DFT results

At the MACE-MPA-0 (machine-learned potential) level, hexagonal BaCuBi (space group P63/mmc) shows a V/N of 30.9 Å^3/atom. As measured, it has a volume of 30.43 Å³/atom (diffraction).
According to PET-MAD-S 1.6 (machine-learned potential), Rb4BeAsP (space group P1) has a V/N of 37.0 Å^3/atom.
According to PET-OMat-S (machine-learned potential), YAl5B2N8 (space group P3m1) has a V/N of 10.3 Å^3/atom.
At the r2SCAN level, tetragonal Sr2CdO3 (space group I4/mmm) shows a V/N of 15.9 Å^3/atom.